{"formula": "W2GeC", "sg": "P63/mmc", "xc": "HSE", "volume per atom [Å^3/atom]": 13}
{"formula": "ScPdCuGe2", "sg": "#119", "xc": "SevenNet-l3i5 (machine-learned potential)", "volume per atom [Å^3/atom]": 17}
{"formula": "ordered Zn0.5Hg0.5S0.25Se0.75", "sg": "#156", "xc": "r²SCAN", "volume per atom [Å^3/atom]": 25}
{"formula": "ZnGa2STe2Se", "sg": "P1", "case": "+0.8% biaxial strain in the (100) plane", "xc": "r²SCAN", "volume per atom [Å^3/atom]": 27}
{"formula": "GeO2", "sg": "#141", "lab value": "GeO2 (P42/mnm): volume = 9.23 Å³/atom (diffraction)", "xc": "HISS", "volume per atom [Å^3/atom]": 10}
{"formula": "Ca6TiO8", "sg": "#225", "xc": "r²SCAN", "volume per atom [Å^3/atom]": 14}
{"formula": "ordered TlSi0.25Ge0.75P", "sg": "#8", "xc": "GGA-PBEsol", "volume per atom [Å^3/atom]": 25}
{"formula": "CaTi2S5", "sg": "#5", "xc": "HSE", "volume per atom [Å^3/atom]": 21}
{"formula": "ordered In0.5Ga0.5S", "sg": "#11", "xc": "r²SCAN", "volume per atom [Å^3/atom]": 28}
{"formula": "ordered Sn0.5Ge0.5", "sg": "#166", "case": "+2% biaxial strain parallel to (0001)", "xc": "GAM", "volume per atom [Å^3/atom]": 33}
{"formula": "AlVO4", "sg": "#13", "xc": "CHGNet 0.3.0 (machine-learned potential)", "volume per atom [Å^3/atom]": 9}
{"formula": "La3Te2S", "sg": "#164", "case": "P = 4 GPa", "xc": "LDA", "volume per atom [Å^3/atom]": 28}
{"formula": "MgHgTe2", "sg": "P-4m2", "xc": "PET-OMAD-S (machine-learned potential)", "volume per atom [Å^3/atom]": 34}
{"formula": "CuSn2", "sg": "Fm-3m", "xc": "rSCAN", "volume per atom [Å^3/atom]": 22}
{"formula": "CdB2O4", "sg": "#66", "case": "uniaxial strain ε = +1.6% along [100]", "xc": "PET-OMat-S (machine-learned potential)", "volume per atom [Å^3/atom]": 10}
{"formula": "Ta3Ni2", "sg": "#139", "xc": "optB86b-vdW", "volume per atom [Å^3/atom]": 15}
{"formula": "Ti2ZrS3Se3", "sg": "#156", "case": "P = 2 GPa", "xc": "rVV10", "volume per atom [Å^3/atom]": 21}
{"formula": "FeSi-type MnSi", "lab value": "volume = 11.82 Å³/atom (diffraction)", "xc": "MACE-MPA-0 (machine-learned potential)", "volume per atom [Å^3/atom]": 12}
{"formula": "Ta2Si", "sg": "#164", "case": "-3% biaxial strain parallel to (10-10)", "xc": "mBEEF", "volume per atom [Å^3/atom]": 17}
{"formula": "CdAlPSe", "sg": "#160", "xc": "PET-OMat-S (machine-learned potential)", "volume per atom [Å^3/atom]": 25}
{"formula": "CrNi4", "sg": "#87", "xc": "BEEF-vdW", "volume per atom [Å^3/atom]": 11}
{"formula": "ordered Hf0.5Ti0.5O2", "sg": "#109", "xc": "r2SCAN+D3(BJ)-ATM", "volume per atom [Å^3/atom]": 11}
{"formula": "ordered Li3Sb0.5As0.5", "sg": "#129", "case": "superlattice period 2 + 2", "xc": "GGA-PBEsol", "volume per atom [Å^3/atom]": 16}
{"formula": "Pt3S8", "sg": "#148", "xc": "HSE", "volume per atom [Å^3/atom]": 18}